DFT results

tetragonal manganese dichloride (MnCl₂) (No. 136) | r2SCAN+U | largest altermagnetic splitting 0.58 eV | mean altermagnetic splitting 0.114 eV | lead of the best altermagnetic order over the best other 13.6 meV per magnetic atom
orthorhombic PtRb₂Te (No. 63) | r2SCAN+rVV10 | net magnetic moment 0.00 μB/atom
ScNi2Si3 (I4/mmm) | GGA-PBE | net magnetic moment 0.00 μB/atom
MgCoFeO4 (Imma) | HSE | calculated band gap 2.10 eV
trigonal calcium digermanide (CaGe₂) (No. 164) | r²SCAN | net magnetic moment 0.00 μB/atom
orthorhombic GaMnKF₇ (No. 74) | r2SCAN+U | largest atomic moment 3.24 μB | magnetisation 0.00 T | lead of parallel spins over the best other order -1.2 meV per magnetic atom
3R-molybdenum sulfoselenide | HSE | calculated band gap 1.37 eV; vs measured: MoSeS (P3m1): optical gap 1.68 eV (film, 1 layer, photoluminescence)
monoclinic BaH₃BO₄ (No. 4) | r2SCAN+rVV10 | Young's modulus 97 GPa
rhombohedral VMgO₂ (No. 166) | r2SCAN+U | net magnetic moment 0.00 μB/atom
monoclinic NiSiP₄ (No. 14) | r²SCAN | formation energy -0.29 eV/atom
tetragonal CdNa₂SiO₄ (No. 121) | r²SCAN | net magnetic moment 0.00 μB/atom
orthorhombic U₂BaTe₄ (No. 63) | GGA-PBE | volume 36.5 Å³/atom
rhombohedral InFeO₃ (No. 160) | r2SCAN+U | density 6.14 g/cm³ | energy above competing phases 24 meV/atom
hexagonal Mo₂P₃ (No. 187), (0001) facet | PET-MAD, on a structure that it relaxed and DFT didn't | adsorption energy of H by a learned potential, which relaxed the structure -0.73 eV
TaCo3Ir (Cmmm) | r2SCAN with spin-orbit coupling in second variation | orbital moment of the most magnetic atom in r2SCAN 0.083 μB
Cs4CaMg3F12 (R-3m) | HSE | calculated band gap 9.20 eV
trigonal Sn₂Mn₆B (No. 164) | HSE | calculated band gap 0.00 eV
tetragonal CdRbFr₂F₅ (No. 123) | r²SCAN | density 6.00 g/cm³ | energy above competing phases 32 meV/atom
orthorhombic RuCoP (No. 62) | r2SCAN+rVV10 | largest atomic moment 1.76 μB | magnetisation 0.61 T | size of the spin polarisation at Fermi level 48 % | lead of parallel spins over the best other order 59 meV per magnetic atom
tetragonal Ga₂ZnSiN₄ (No. 82) | HSEsol | calculated band gap 3.86 eV
Cu3Te4Cl3 (C2221) | r2SCAN+rVV10 | formation energy -0.38 eV/atom
AgWF8 (Pm) | r2SCAN+U | density 5.04 g/cm³ | energy above competing phases 106 meV/atom
tetragonal calcium perchlorate (Ca(ClO₄)₂) (No. 119) | r2SCAN+rVV10 | formation energy -0.73 eV/atom; vs measured: Ca(ClO4)2 (Pbca): formation enthalpy -747.8 kJ/mol (298 K)
As (C2/m) | r²SCAN | volume 25.2 Å³/atom; vs measured: As (R-3m): volume 21.53 Å³/atom (diffraction)
BaNdMn2O6 (P4/mmm) | r²SCAN | density 6.92 g/cm³ | energy above competing phases 10 meV/atom | states at Fermi level 0.10 per eV per atom
hexagonal AgRbTe (No. 194) | r²SCAN | density 5.15 g/cm³ | energy above competing phases -49 meV/atom | cohesive energy 2.73 eV/atom
La3Fe2Re2O12 (P1) | r²SCAN | volume 12.7 Å³/atom
tetragonal europium(III) oxybromide (EuOBr) (No. 129) | r²SCAN | volume 21.6 Å³/atom; vs measured: volume 20.57 Å³/atom (diffraction)
Ca3PbN (Pm-3m) | GGA-PBE | net magnetic moment 0.00 μB/atom
CaBe4CN2 (P4/mmm) | HSE | calculated least direct gap 2.22 eV
CaYO2(NO2) (Cmm2) | HSE | calculated band gap 3.39 eV
monoclinic PdTc₂Na₃As₃ (No. 11) | r²SCAN (remark: the magnetic order is undecided) | net magnetic moment 0.10 μB/atom